Formula	Space group	System	experimental value	Method	Theoretical band gap [eV]
NbMo2	P-3m1, trigonal	(10-10) surface, slab thickness = 15.5 Å	-	PBEsol	0.00
WOS	Cmmm, orthorhombic	(1 0 0) surface, slab thickness = 6.9 Å	-	PBEsol	0.00
Rh2Al9	P2_1/c, monoclinic	-	-	LDA	0.00
TiN	-	(0 0 1) surface, slab thickness = 17.0 Å	bulk TiN (rock-salt (B1), Fm-3m): band gap 0 eV (a metal, no gap)	PBE+rVV10L	0.00
AuIn	P4/mmm, tetragonal	(1 1 0) surface, slab thickness = 13.4 Å	bulk AuIn (phase not stated): band gap 0 eV (a metal, no gap)	PBE+rVV10L	0.00
3R-MoTe2	R3m	sheet, 1 layer	MoTe2 (P63/mmc): optical gap 1.1 eV (monolayer, direct)	LDA	1.08
PtCu5	Cmmm, orthorhombic	(0 1 0) surface, slab thickness = 10.8 Å	-	r2SCAN	0.00
zinc-blende SiC	-	-	band gap 2.2 eV (3C, bulk)	optB88-vdW	1.55
CdSiP2	-	(11-20) slab, about 8 Å thick, orientation given in the ordered crystal's axes, with antimony in place of the outermost phosphorus	-	AM05	0.40
Bi2Sb2S3Te2Se	Cm, monoclinic	2D sheet, 2 layers thick	-	HSE06@PBE	0.82
PtAl	P4/mmm, tetragonal	(1 0 1) surface, slab thickness = 12.8 Å	bulk PtAl (P213): band gap 0 eV (a metal, no gap)	LDA	0.00
In2B2AlSb5	C2221	-	-	PBEsol	0.00
In3GaP4	Cm	-	In0.75Ga0.25P (P63mc): band gap 1.6 eV (nanostructure, 10 K, photoluminescence assigned to band-to-band emission)	HSE06@PBE	1.26
IrCoSi4	R-3m, rhombohedral	(11-20) surface, slab thickness = 7.7 Å	-	PBE	0.00
In3PSb2	I-4m2, tetragonal	(1 0 0) surface, slab thickness = 9.1 Å	-	PBE	0.47
B2 CoFe	Pm-3m, cubic	(1 1 0) surface, slab thickness = 8.0 Å	bulk CoFe (phase not stated): band gap 0 eV (metallic, no gap)	WC	0.00